formula; symmetry; case; functional; remark; computed smallest direct gap [eV]; measured
RbH8InN4; No. 85; biaxially strained by +1.5% in the (001) plane; PBE0@PBE; -; 4.763; -
BaHgGeSe4; No. 40; -; DFT (PBE); -; 1.355; optical gap = 2.49 eV (at an unstated temperature)
LaOBiS2; P4/nmm; -; r2SCAN+D3(BJ); -; 1.117; band gap = 1.0 eV (tetragonal layered, CeOBiS2 type, powder, diffuse reflectance)
boron nitride; No. 187; biaxially strained by -1% in the (0001) plane; GFN1-xTB (tight binding); -; 4.052; BN (hexagonal (layered), P63/mmc): smallest direct gap = 6.42 eV (film, 300 K, photocurrent excitation spectroscopy)
Sr2GaSbO6; No. 127; -; HSE06@PBE; -; 2.376; -
InGaO3; No. 167; -; r2SCAN+D3(BJ); -; 2.241; InGaO3 (β-Ga2O3 type, C2/m): band gap = 3.3 eV (approximate)
KYOS; No. 25; -; HSEsol; -; 2.550; -
berlinite aluminum phosphate; -; P = 15 GPa; HSE06 hybrid DFT; -; 8.207; -
lutetium tantalate; No. 115; P = 4 GPa; GW (G₀W₀@PBE); doubtful: the step to a band edge, which was taken from another method's bands, may not hold here; 2.454; -
titanium dioxide; No. 154; ε = +1.6% along [1-100], all other strain components zero; DFT (PBEsol); -; 3.384; unstrained TiO2 (anatase, I41/amd): smallest direct gap = 3.98 eV (experiment quoted from earlier work)
antimony triiodide; -; sheet, both in-plane lattice constants changed by +0.8%; HSE06@PBE; -; 3.002; -
CsRbAgBiCl6; No. 216; -; DFT-LDA; -; 2.589; -